Simulation summary

formula & symmetry & method & volume [Å³/atom] & observed \\
\hline
Ge₂Si & P3m1, #156 & GFN1-xTB (tight binding) & 23.5 & - \\
PbLaSn2O6 & R32 & PBE & 14.8 & - \\
zinc blende TaC & - & MACE-MPA-0 (machine-learned potential) & 13.8 & TaC (Fm-3m): volume = 11.04 Å³/atom (diffraction) \\
Ba10As5ClBr4 & R-3m & PET-OMat-S (machine-learned potential) & 39.5 & - \\